Formula & Space group & System & Theory & Result & measured \\
\hline
Ba2ZrTiSe6 & P-3m1 & - & DFT (PBEsol) & lattice constant a 7.017 Å; lattice constant c 6.118 Å; density 5.649 g/cm³; mean distance to the nearest neighbour 2.763 Å; shortest distance from Zr to its first shell of neighbours 2.651 Å; longest distance from Zr to its first shell of neighbours 2.651 Å & - \\
α-Ga2O3 & R-3c & +2.4% biaxial strain in the (0001) plane, other dimensions held & DFT (PBEsol) & energy relative to the unstrained cell 18.42 meV/atom; mean in-plane stress, positive in tension 12.00 GPa & - \\
WCo3PtFe3 & P-4m2 & - & DFT (PBEsol) & volume 11.7 Å³ per atom & - \\
monoclinic zirconium molybdate & C2/c & - & DFT (PBE) & volume 13.4 Å³ per atom & volume 13.00 Å³/atom (diffraction) \\
zinc-blende ZnS & F-43m & -3.6% biaxial strain in the (001) plane, other dimensions held & Stillinger-Weber (force field) & energy relative to the unstrained cell 41.44 meV/atom; mean in-plane stress, positive in tension -12.01 GPa & - \\
MgZnSSe & P3m1 & - & PET-OMat-S (machine-learned potential) & lowest optical phonon at the zone centre (negative if imaginary) 69.65 cm⁻¹ & - \\
In5GaP6 & P-4m2 & - & DFT (r2SCAN) & density 4.637 g/cm³; mean distance to the nearest neighbour 2.514 Å; lattice constant a 4.117 Å; lattice constant c 17.53 Å; mean distance from the P site to its 4 nearest neighbours 2.525 Å & - \\
molybdenum monocarbide (MoC) & P63/mmc & - & DFT (PBEsol) & formation energy -0.07 eV per atom & MoC (phase not stated): formation enthalpy -28.5 kJ/mol (298.15 K) \\